Calculated properties

We ran r2SCAN+rVV10 on Hf-substituted perovskite SrTiO$_{3}$ (1 Hf on Ti sites per 8 formula units) (stress-free, space group R3, pseudocubic axes a ≤ b ≤ c) (remark: not checked against measurements) and found that its cell parameter a is 3.925 Å, its unit-cell dimension b is 3.925 Å, its length of lattice vector c is 3.925 Å, its unit-cell volume per formula unit (V/Z) is 60.46 Å³, its average inter-octahedral bond angle at the shared anions is 168.5 deg and its maximum lattice angle deviation from 90° is 0.1 deg.
We ran DFT-r2SCAN on cubic rocksalt (B1) Ga$_{0.75}$Sc$_{0.25}$N with 16.7% lutetium substitution on the cation sublattice (fully relaxed, single Ga$_{28}$Sc$_{12}$Lu$_{8}$N$_{48}$ SQS) (remark: not checked against measurements) and found that its unit-cell parameter a is 4.409 Å.
We ran DFT-PBEsol on NaCl-type GaN with 16.7% Zn and 16.7% Zr substitution on the cation sublattice (fully relaxed, single Ga$_{32}$Zn$_{8}$Zr$_{8}$N$_{48}$ SQS) (remark: not checked against measurements) and found that its unit-cell parameter a is 4.316 Å.
When wurtzite GaN with 8.33% Be and 8.33% Si on the cation sublattice (fully relaxed, single Ga$_{40}$Be$_{4}$Si$_{4}$N$_{48}$ SQS) is calculated with DFT-HSE06 (remark: not checked against measurements), the unit-cell parameter a is 3.136 Å and the unit-cell dimension along the c axis is 5.100 Å.
When sphalerite-structure GaN:(Ca,Ta) with 4.17 at.% Ca and 2.08 at.% Ta relative to all cations (fully relaxed, single Ga$_{45}$Ca$_{2}$TaN$_{48}$ SQS) is calculated with DFT-r2SCAN (remark: not checked against measurements), the unit-cell parameter a is 4.538 Å.
We ran DFT-PBEsol on NbRh3 [Pm-3m] and found that its a-axis lattice constant is 3.8455 Å. As measured, it has a = 3.865 Å (L1_2).
We ran r2SCAN+rVV10 on Sc/W co-substituted Pca2₁ HfO$_{2}$ (Sc on 6.25% of cation sites, W on 3.12% of cation sites) (fully relaxed, single Hf$_{29}$Sc$_{2}$WO$_{64}$ SQS) (remark: not checked against measurements) and found that its unit-cell parameter a is 5.228 Å, its cell length b is 5.008 Å and its unit-cell dimension along the c axis is 5.039 Å.
We ran DFT-PBEsol on rutile TiO2 with 4 F for O and 1 Ti vacancy in 8 formula units (lowest arrangement found, stress-free, space group C2/m, the ideal rutile cell's axes a ≤ b) (remark: not checked against measurements) and found that its cell parameter a is 4.621 Å, its unit-cell dimension b is 4.621 Å, its length of lattice vector c is 2.952 Å, its unit-cell volume per formula unit (V/Z) is 31.51 Å³ and its maximum lattice angle deviation from 90° is 0.4 deg.
We ran r2SCAN+rVV10 on layered hexagonal (held flat) GaN with La on 16.7% of the cation sites (stress-free, one quasi-random Ga40La8N48 cell) (remark: not checked against measurements) and found that its unit-cell parameter a is 3.440 Å and its unit-cell dimension along the c axis is 5.016 Å.
We ran DFT-r2SCAN on LuRhGe [No. 62] (lattice parameters b < a < c) and found that its a-axis lattice constant is 6.752 Å, its unit cell dimension b is 4.219 Å and its length of lattice vector c is 7.492 Å. When LuRhGe (Pnma) is measured, a = 6.736, b = 4.216, c = 7.493 Å (diffraction, on the paper's own axes).
When Heusler ScPd$_{2}$Sn [No. 225] is calculated with DFT-r2SCAN, the a-axis lattice constant is 6.540 Å. When it is measured, a = 6.503 Å (diffraction).
We ran r2SCAN+rVV10 on the 180° domain wall parallel to (11$\bar{2}$0) in Al$_{0.583}$Mg$_{0.208}$Zr$_{0.208}$N (wurtzite, P6_3mc) (armchair-type inversion domain boundary, one disorder realization with 240 sites) and found that its single-domain lattice parameter a is 3.285 Å and its c-axis lattice constant of the single-domain state is 5.023 Å.
We ran DFT-HSE06 on wurtzite-type Ga$_{0.75}$Sc$_{0.25}$N with lanthanum substituted on 8.33% of the cation sites (fully relaxed, single Ga$_{32}$Sc$_{12}$La$_{4}$N$_{48}$ SQS) (remark: not checked against measurements) and found that its unit-cell parameter a is 3.346 Å and its unit-cell dimension along the c axis is 5.258 Å.
We ran DFT-r2SCAN on wurtzite-type AlN with gadolinium substituted on 8.33% of the cation sites ((0001) film, 0% biaxial strain, one Al$_{44}$Gd$_{4}$N$_{48}$ SQS) (remark: not checked against measurements) and found that its unit-cell parameter a is 3.173 Å and its unit-cell dimension along the c axis is 5.043 Å.
We ran r2SCAN+rVV10 on zirconium-doped wurtzite Al$_{0.75}$Sc$_{0.25}$N (6.25% of the cation sites) with 2.08% compensating cation vacancies ((0001) film, 0% biaxial strain, one Al$_{32}$Sc$_{12}$Zr$_{3}$N$_{48}$ SQS) (remark: not checked against measurements) and found that its unit-cell parameter a is 3.276 Å and its unit-cell dimension along the c axis is 4.933 Å.
We ran DFT-PBEsol on C [Fd-3m] (under a constant hydrostatic pressure of 4 GPa) and found that its a-axis lattice constant is 3.544 Å. In experiments on C (diamond, Fd-3m) at ambient pressure, a = 3.567 Å (300 K).